the (010) SnGeSTe surface (Cm, monoclinic) (8.4 Å film) was studied in HSE06@PBE, where its conduction band minimum below the vacuum level equals 3.71 eV.
Within DFT-r2SCAN, CsCl-type KCl is found to have a calculated band gap of 5.62 eV. Experimentally, KCl (Fm-3m) has a band gap of 8.5 eV.
Within DFT (LDA), the (001) CrGeTe2 surface (Pnnm, orthorhombic) (6.1 Å film) is found to have a net magnetic moment μ of 1.00 μB/atom.
Pb2CaWO6 (I4/m, tetragonal) was studied in r2SCAN+rVV10, where its average electron effective mass equals 0.84 m_e.
Within DFT-PBE, the (100) PbSn4SeTe4 surface (I4mm, tetragonal) (6.8 Å film) is found to have an average nearest-neighbour interatomic distance of 2.872 Å, a film thickness measured between the outermost atomic centers of 4.598 Å and a minimum nearest-neighbour distance of 2.564 Å.
Within DFT-r2SCAN, Si3C5 (P-43m) is found to have a bulk modulus B0 of 251 GPa.
Within MEAM (force field), the (001) surface of Co2Cu3 (Immm) (6.1 Å film) is found to have a γ_surf of 1.49 J m⁻².
A neutral vacant Te site in a sheet of GaTe (36-atom cell, Te-rich) was studied in MACE-MPA-0 (machine-learned potential), where its ΔEf equals 2.26 eV.
Within DFT-PBEsol, AuCu3-type ScPd3 is found to have an a-axis length of 3.944 Å, a density of 9.856 g/cm3, an average nearest-neighbour interatomic distance of 2.789 Å and a minimum nearest-neighbour distance of 2.789 Å. As measured, it has a = 3.969 Å (diffraction).
Within r2SCAN+D3(BJ), vanadium at the W position in WMoSe2Te2 (P3m1, trigonal) (1 in 4) is found to have a substitution energy E_sub of -0.59 eV.
The (11-20) surface of Pb2SSe (R-3m) (6.5 Å film) was studied in DFT (LDA), where its work function equals 4.39 eV.
antiferrodistortive SrTiO3 was studied in GW (G₀W₀@PBE), where its calculated band gap equals 3.35 eV. In experiments on SrTiO3 (I4/mcm), the band gap is 3.26 eV (perovskite, single crystal, 3 K, optical absorption).
antiperovskite Sr3NSb was studied in DFT-PBE, where its cell volume per atom equals 28.4 Å^3/atom.
the (11-20) CuPt-ordered Ga2AsSb surface (R3m, rhombohedral) (8.5 Å film) was studied in PBE+D3(BJ) (remark: doubtful: it includes the strain energy of another functional's geometry), where its γ_surf equals 0.66 J m⁻².
Within DFT-PBE, a (100) film of Na2Au3 (about 7 Å thick, with Ag for the outermost Au) (remark: doubtful) is found to have a mean density of states in a window of roughly ±0.2 eV centred on EF of 0.329 states/eV per atom.
The (111) surface of vacancy-ordered double perovskite Cs2SnCl6 (Fm-3m) (12.4 Å film) was studied in DFT-PBE, where its calculated band gap equals 2.78 eV. Experimentally, bulk Cs2SnCl6 (Fm-3m) has an optical gap of 4.89 eV (powder, diffuse reflectance).
Within DFT-PBEsol, antifluorite Mg2Sn (Fm-3m) is found to have a mean density of states in a window of roughly ±0.4 eV centred on EF of 0.127 states/eV per atom.
In3Al3SbP5 (Cm) was studied in PET-OMat-S+D3(BJ) (machine-learned potential), where its bulk modulus B0 equals 69 GPa.
A (110) slab of Si2N2O (about 9 Å thick, with Sb for the outermost N) was studied in DFT-PBEsol, where its average nearest-neighbour interatomic distance equals 1.752 Å, its out-of-plane distance between the outermost atoms equals 9.993 Å and its dNN between a substituted site and the rest of the film equals 2.547 Å.
Within SevenNet-0 (machine-learned potential), spinel ZnIn2O4 (Fd-3m) is found to have a G_VRH of 47.90 GPa, a modulus of elasticity (Hill average) of 128.5 GPa, an elastic constant C11 of 184.3 GPa, an elastic constant C12 of 110.7 GPa, an elastic constant C44 of 57.10 GPa and a Poisson's ratio (Voigt–Reuss–Hill average) of 0.342.
Mg4SnPbO8 (F-43m, cubic) was studied in DFT-PBE, where its bulk modulus B0 equals 133 GPa.
A two-dimensional structure of ScInSb4Se8Br2 was studied in rev-vdW-DF2 (remark: doubtful: it includes the strain energy of another functional's geometry), where its ΔE_mix vs. isostructural 2D InSb2Se4Br and 2D ScSb2Se4Br equals 8.713 meV/atom.
A (111) slab of AuGa2 (about 7 Å thick, with In for the outermost Ga) was studied in DFT-PBE, where its average nearest-neighbour interatomic distance equals 2.719 Å, its out-of-plane distance between the outermost atoms equals 6.059 Å and its dNN between a substituted site and the rest of the film equals 2.834 Å.
A neutral C-on-Si antisite (next to 2 C) in Si3C (P-4m2) (under +1.2% of biaxial strain in the (001) plane, 32-atom cell) was studied in GFN1-xTB (tight binding), where its mean density of states in a window of roughly ±0.4 eV centred on EF equals 0.199 states/eV per atom.
Within DFT-PBE, a neutral vacant Al site (site 3 of 6) in GaAl6P5As2 (R3m, rhombohedral) (42-atom cell) is found to have an average outward displacement of the defect's nearest neighbors of 0.006 Å and a maximum host-atom displacement Δr_max of 0.051 Å.
Ti2MoIrSi4 (Pm, monoclinic) was studied in DFT-PBE (remark: doubtful: the average over energy may be far from the value at the Fermi level itself, and can even change the other way), where its mean density of states in a window of roughly ±0.4 eV centred on EF equals 0.636 states/eV per atom.
Within DFT (LDA), MnZnS2 (P3m1, trigonal) (remark: not the ground state) is found to have a largest atomic spin magnetic moment of 4.716 Bohr magnetons.
Within revPBE, the (111) antifluorite Na2Te surface (4.1 Å film) (remark: doubtful: it includes the strain energy of another functional's geometry) is found to have a γ_surf of 0.13 J m⁻².
Within DFT-PBEsol, the (100) MnP-type NiSi surface (15.3 Å film) is found to have an average nearest-neighbour interatomic distance of 2.262 Å, a film thickness measured between the outermost atomic centers of 14.38 Å and a minimum nearest-neighbour distance of 2.220 Å.
GaAl2PAs2 (Imm2, orthorhombic) was studied in PBE+D3(BJ), where its calculated Eg (direct) equals 1.755 eV.
A neutral Se vacancy (site 2 of 8) in TaNb3Se8 (P3m1) (36-atom cell, from the pure elements) was studied in PBE+D3(BJ), where its ΔEf equals 2.93 eV.
MgFeF4 (Cmmm, orthorhombic) was studied in DFT-PBEsol, where its ΔEf equals -2.68 eV per atom.